DFT results

GaAlNBi (P3m1) by PBEsol+D3 (remark: doubtful) → mean carrier speed at the Fermi energy 8.145 10⁵ m/s
1T-HfTe2 (P-3m1), +0.75% shear strain between [1-100] and [11-20] by r2SCAN+D3(BJ) → average nearest-neighbour interatomic distance 2.874 Å, shortest Hf–neighbor distance in the first coordination shell 2.874 Å, first-shell Hf bond distance (max.) 2.881 Å
Cs3NbO4 (Imm2), +1.5% biaxial strain in the (001) plane, other dimensions held by PET-OMAD-S (machine-learned potential) → elastic strain energy 1.637 meV/atom, average in-plane normal stress (+ tensile, − compressive) 0.664 GPa
Al1 Mg2 Na1 Se4 (I-42m) by SG4 → hole effective mass (harmonic mean over directions) 0.517 m₀, modulus of rigidity (Hill average) 10.11 GPa, isotropic Young's modulus in the Voigt–Reuss–Hill (VRH) scheme 27.64 GPa, C11 68.92 GPa, C12 34.71 GPa
CdMn3Se2Te2 (R3m), at 1.5 GPa by HSE06 (remark: not the ground state) → net magnetization 1.88 μ_B/atom
ZnTiN2 (I-42d) by HSE06 (remark: doubtful: it includes the strain energy of another functional's geometry) → E_f -0.99 eV/atom
Ge4 Hf1 Pd6 (P-6m2), fixed Ni6HfGe4 cell by r2SCAN → average nearest-neighbour interatomic distance 2.345 Å, average Pd-site bond length (first coordination sphere) 2.518 Å
Al2 Co1 (Fm-3m) by r2SCAN → electronic DOS in a window of about ±0.2 eV centered on the Fermi energy 0.603 states/eV per atom, mean carrier speed at the Fermi energy 5.887 10⁵ m/s, modulus of rigidity (Hill average) 55.64 GPa, isotropic Young's modulus in the Voigt–Reuss–Hill (VRH) scheme 145.6 GPa, C11 207.9 GPa, C12 86.46 GPa
Mn1 Si2 V5 (P-4m2) by r2SCAN → electronic DOS in a window of about ±0.2 eV centered on the Fermi energy 0.601 states/eV per atom
MnCo2Ni4Pt (Fmm2) by MACE-MPA-0 (machine-learned potential) → mean atomic volume 12.0 A^3/atom
Be1 Se1 Te2 Zn2 (Cm) by HSE12 → computed energy band gap 2.65 eV
B1 V2 (I4/mcm) by PBEsol → electronic DOS in a window of about ±0.2 eV centered on the Fermi energy 0.609 states/eV per atom
CuGeNS (R3m) by PET-MAD-S 1.6 (machine-learned potential) → mean atomic volume 20.1 A^3/atom
C13H9NSe (P212121) by HSE06+D3(BJ) (remark: without LO-TO splitting) → highest optical phonon frequency at Γ 3236 cm^-1
La1 Li2 Si2 (P4/mmm) by vdW-DF2 → mean atomic volume 22.0 A^3/atom
Co3 Pt5 (Pmm2), fixed Co3Ni5 cell by r2SCAN → net magnetization 0.85 μ_B/atom
FeCoPd4Ni5 (Cm) by PBEsol → electronic DOS in a window of about ±0.4 eV centered on the Fermi energy 1.129 states/eV per atom, spin polarisation near the Fermi level -56.91 %, largest atomic spin magnetic moment 2.928 μ_B
Se1 Sn1 Te1 Zn1 (I-4m2) by r2SCAN → computed energy band gap 0.00 eV
Cl6 Fe1 Tl1 (R-3) by MS0 → net magnetization 0.62 μ_B/atom
Co1 Ni4 Ru3 (Cmm2) by PBEsol → density 10.73 g/cm³, average nearest-neighbour interatomic distance 2.478 Å, cell parameter a 5.110 Å, b-axis lattice constant 7.166 Å, unit-cell parameter c 5.044 Å, average Ru-site bond length (12 nearest neighbors) 2.544 Å
Ba1 Mg2 O7 Si2 (C2/c), under uniaxial strain of +2% in the [100] direction by PET-OMAD-S (machine-learned potential) → mean atomic volume 13.3 A^3/atom; vs experiment: unstrained Ba1 Mg2 O7 Si2 (C2/c): volume 13.19 Å³/atom (diffraction)
Co5 Ru2 (R-3m) by r2SCAN → electronic DOS in a window of about ±0.2 eV centered on the Fermi energy 0.932 states/eV per atom, spin polarisation near the Fermi level -43.66 %, largest atomic spin magnetic moment 1.981 μ_B
Cd3 S2 Te2 Zn1 (R3m), +0.5% biaxial strain parallel to (0001) by optB88-vdW → elastic strain energy 0.377 meV/atom, average in-plane normal stress (+ tensile, − compressive) 0.404 GPa
TiMoReS6 (P3m1), at 2 GPa by r2SCAN+rVV10 → mean atomic volume 17.5 A^3/atom